DFT results

At the r²SCAN+rVV10 level, C10H16N4Se3 (P21, No. 4) shows a calculated band gap of 2.5 eV.

At the r2SCAN meta-GGA level, Pt2AuGa4 (C2/m) shows a calculated band gap of 0.0 eV.

At the GW (G0W0 from r²SCAN) level, tetragonal LaVO4 (I41/amd) shows a calculated band gap of 5.2 eV. Measurements on LaVO4 (monoclinic monazite, P21/c) find a band gap of 3.5 eV (powder).

At the r2SCAN meta-GGA level, Ag8Zn2Al (C2/m) shows a calculated band gap of 0.0 eV.

At the GW (G0W0 from r²SCAN) level, AgAsSe3F6 (C2/m, No. 12) shows a calculated band gap of 3.5 eV.

At the HSE06 hybrid DFT level, CaCu2F6 (C2/m, No. 12) shows a calculated band gap of 5.0 eV.

At the r2SCAN meta-GGA level, In3Ga5O12 (Ia-3d) shows a calculated band gap of 2.4 eV.

According to HSE06 hybrid DFT, Zr2Se2S (C2/m, No. 12) has a calculated band gap of 0.0 eV.

According to HSE06 hybrid DFT, TmCrB4 (Pbam, No. 55) (remark: 4f levels left out) has a calculated band gap of 0.0 eV.

At the HSE06 hybrid DFT level, Tl3NdBi2S6 (C2/m) (remark: 4f levels left out) shows a calculated band gap of 1.6 eV.

According to r2SCAN meta-GGA, Rb4CaF6 (R-3c, No. 167) has a calculated band gap of 6.7 eV.

At the r²SCAN+rVV10 level, GaMo3Te3 (P63/m, No. 176) shows a calculated band gap of 0.0 eV.

At the HSE06 hybrid DFT level, MgZnSnSe4 (I-4) shows a calculated band gap of 2.2 eV.

At the HSE06 hybrid DFT level, RbLiSnCl4 (P21/m, No. 11) shows a calculated band gap of 4.4 eV.

At the HSE06 hybrid DFT level, BaGaGeH (P3m1, No. 156) shows a calculated band gap of 0.9 eV.

At the r²SCAN+rVV10 level, RbZn2NpCl8 (R-3, No. 148) shows a calculated band gap of 1.9 eV.

According to r²SCAN+rVV10, C6H12N4O6 (P21/c, No. 14) has a calculated band gap of 2.8 eV.

According to HSE06 hybrid DFT, RbKPoSe4 (Cm, No. 8) has a calculated band gap of 1.5 eV.

According to HSE06 hybrid DFT, lutetium molybdate (P-421m, No. 113) has a calculated band gap of 5.0 eV.

At the HSE06 hybrid DFT level, LaYIn2Se4 (P2/m, No. 10) shows a calculated band gap of 1.1 eV.

According to HSE06 hybrid DFT, Sr10Cu5W2Mo3O30 (P-1) has a calculated band gap of 3.3 eV.

At the HSE06 hybrid DFT level, Fe2H2Br7 (P1, No. 1) shows a calculated band gap of 2.4 eV.

At the HSE06 hybrid DFT level, C13H18BrNO (P21) shows a calculated band gap of 5.1 eV.

According to HSE06 hybrid DFT, PdCrGeO6 (P42nm, No. 102) has a calculated band gap of 2.2 eV.